Computed values

When unstrained BaCu2Se2 (Pnma) is measured, the band gap is 1.63 eV (diffuse reflectance). GW (G0W0 from r2SCAN) predicts that orthorhombic BaCu2Se2 (+3% equibiaxial strain in (001)) has a calculated direct band gap of 1.124 eV and a median ħω of optical transitions of 4.458 eV.

DFT-HSE06 predicts that orthorhombic KInS2 (space group No. 33) (+1% equibiaxial strain in (100)) has a calculated direct band gap of 3.079 eV.